First-principles data

Rh₂PtIn (space group #123); DFT (r2SCAN); room-temperature resistivity 10.5 μΩ cm
CuZn₂Al (space group #25); DFT (r2SCAN); room-temperature resistivity 7.4 μΩ cm
RuRhAl₂ (space group #225); DFT-PBEsol; room-temperature resistivity 2.8 μΩ cm
MoP2 (space group Cmc21), +2.25% shear strain between [001] and [010]; DFT (r2SCAN) (remark: doubtful); room-temperature resistivity 39.6 μΩ cm; vs observed: unstrained MoP2 (orthorhombic Cmc21): resistivity = 25.78 μΩ cm (single crystal, 300 K, four-probe resistivity)
YZr₂Al (space group #123); DFT (r2SCAN); room-temperature resistivity 51.9 μΩ cm
ZnScSe₂ (space group #123), on the lattice of MgScSe2; DFT (r2SCAN); room-temperature resistivity 27.7 μΩ cm
Pd₃Pt (space group #139); DFT (r2SCAN); room-temperature resistivity 13.3 μΩ cm
B2 RuAl, +0.5% biaxial strain in the (110) plane; DFT-PBEsol; room-temperature resistivity 6.7 μΩ cm; vs observed: unstrained RuAl (Pm-3m): resistivity = 14.3 μΩ cm (polycrystal, 300 K, van der Pauw)